* HfTe (I41md), +6.75% shear strain between [110] and [001]: r2SCAN meta-GGA (remark: without LO-TO splitting) maximum zone-center phonon frequency (no LO-TO splitting) 188 cm^-1
* ordered Mg0.25Cd0.5Hg0.25Te (P3m1): r2SCAN-L conduction-band effective mass 0.08 m_e
* tetragonal BaO2 (I4/mmm): DFT (PBEsol) (remark: without LO-TO splitting) maximum zone-center phonon frequency (no LO-TO splitting) 919 cm^-1; vs measured: highest zone-centre phonon 843 cm⁻¹ (powder, Raman)
* LiHfPtTl (F-43m): HSE06 hybrid DFT lowest optical-branch frequency at the BZ center (negative for an imaginary mode) 124.6 cm^-1
* Zn3Sc2Os (P4/mmm): r2SCAN meta-GGA calculated energy band gap 0.00 eV
* NaPbCl3 (Pm): SevenNet-0 (machine-learned potential) bulk elastic modulus 16 GPa
* LaIr2B2N (I4/mmm), under uniaxial strain of +1.6% in the [001] direction: HSE03 calculated energy band gap 0.00 eV
* ordered AgIn0.5Ga0.5F3 (C2/m), in the unit cell of Ag2AuGaF6: B1WC calculated smallest direct gap 1.703 eV
* NiHgF6 (R-3): r2SCAN meta-GGA (remark: without LO-TO splitting) maximum zone-center phonon frequency (no LO-TO splitting) 624 cm^-1
* SrPbN2 (I-42d): DD-PBE0 calculated energy band gap 1.13 eV
* Ru2ZnAl3 (Cmmm), in the unit cell of Ru2AuAl3: HSE06 hybrid DFT calculated energy band gap 0.00 eV
* PtPdNi2Si2 (P3m1): PET-OMat-S (machine-learned potential) arithmetic mean of the Voigt and Reuss shear moduli 44.80 GPa, Young's modulus (Voigt–Reuss–Hill average) 121.4 GPa, second-order elastic constant C11 263.4 GPa, second-order elastic constant C12 160.1 GPa, second-order elastic constant C13 121.3 GPa, second-order elastic constant C33 118.1 GPa
* IrPt2Al2 (C2/m): MACE-MPA-0 (machine-learned potential) average volume per atom 15.5 Å^3/atom
* TlRhF6 (R-3): HSE06 hybrid DFT bulk elastic modulus 30 GPa
* ordered HfCl2I1.5Br0.5 (P1): rVV10 (remark: doubtful) direction-averaged hole mass mh (harmonic mean) 1.623 m_e
* Na2CuRhCl6 (R3): PET-OMat-S+D3(BJ) (machine-learned potential) (remark: doubtful: it relaxed to a cell whose proportions differ from the given one's by over 8%) average volume per atom 21.7 Å^3/atom
* ordered BaMgAl0.5Ga2.5 (C222): HSE06 hybrid DFT density of states N(E) averaged over approximately EF ± 0.4 eV 0.296 states/eV per atom, highest Gamma-point phonon wavenumber of the calculated cell 245.9 cm^-1, mixing enthalpy with respect to I-4m2 BaMgGa3 and I-4m2 BaMgAl3 -19.35 meV/atom
* LaZnGa (Imm2): DFT (PBEsol) average volume per atom 21.6 Å^3/atom
* Ga4BP4Sb (R3m): PET-OMAD-S (machine-learned potential) E_form -0.11 eV per atom
* Zn2Cu3Ge (R-3m): DFT-LDA calculated energy band gap 0.00 eV
* Te2As2S (R-3m), at 2 GPa: GW (G₀W₀@HSE06) calculated energy band gap 0.71 eV
* hexagonal diamond Si (P63/mmc): HSE06 hybrid DFT calculated smallest direct gap 1.722 eV; vs measured: Si (Fd-3m): smallest direct gap 3.5 eV (approximate value)
* LiNbCu4 (F-43m): PET-OMat-S (machine-learned potential) arithmetic mean of the Voigt and Reuss shear moduli 49.03 GPa, Young's modulus (Voigt–Reuss–Hill average) 128.5 GPa, second-order elastic constant C11 160.9 GPa, second-order elastic constant C12 88.90 GPa, second-order elastic constant C44 60.27 GPa, VRH Poisson's ratio 0.310
* In2SnBi2 (C2/m), -0.5% (100) biaxial strain: optB86b-vdW (remark: doubtful) density of states N(E) averaged over approximately EF ± 0.2 eV 0.457 states/eV per atom
* Cd2AsI (I-42d): HISS calculated smallest direct gap 1.834 eV, arithmetic mean of the Voigt and Reuss shear moduli 11.49 GPa, Young's modulus (Voigt–Reuss–Hill average) 30.89 GPa, second-order elastic constant C11 40.39 GPa, second-order elastic constant C12 27.57 GPa, second-order elastic constant C13 28.31 GPa
* ordered Ba0.5Ca0.5Eu2 (P4/mmm): r2SCAN meta-GGA E_form -0.01 eV per atom
* ordered Mg0.5Cd0.25Zn0.25Se0.5S0.5 (Cm): vdW-DF-C09 mixing enthalpy with respect to Cm Mg2CdZnSe4 and Cm Mg2CdZnS4 5.221 meV/atom
* Sr2BiInS5 (Cmc21): DFT (PBEsol) bulk elastic modulus 47 GPa
* LaSi2TaO8 (I-4m2): PET-OMAD-S (machine-learned potential) lowest optical-branch frequency at the BZ center (negative for an imaginary mode) 116.9 cm^-1, average κL at 300 K 4.066 W/(m K), κL perpendicular to c at 300 K 3.435 W/(m K), c-axis lattice thermal conductivity at 300 K 5.327 W/(m K), orientation-averaged phonon thermal conductivity at 300 K for isotopically pure material 4.072 W/(m K)
* tetragonal zircon BiVO4 (I41/amd), +1.6% (001) biaxial strain: DFT (PBEsol) lowest optical-branch frequency at the BZ center (negative for an imaginary mode) 69.46 cm^-1, ε∞ (isotropic average) 5.657, mean long-wavelength refractive index 2.378, signed birefringence (nε − nω) 0.373; vs measured: unstrained BiVO4 (phase not stated): refractive index 2.45 (single crystal, at 670 nm, mean refractive index)
* KBiSeTe (R3m): DFT (PBEsol) arithmetic mean of the Voigt and Reuss shear moduli 17.61 GPa, Young's modulus (Voigt–Reuss–Hill average) 44.43 GPa, second-order elastic constant C11 59.47 GPa, second-order elastic constant C12 16.99 GPa, second-order elastic constant C13 20.34 GPa
* CaCo2GeP (I4mm), on the lattice of SrCo2GeP: OFR2 density of states N(E) averaged over approximately EF ± 0.2 eV 0.485 states/eV per atom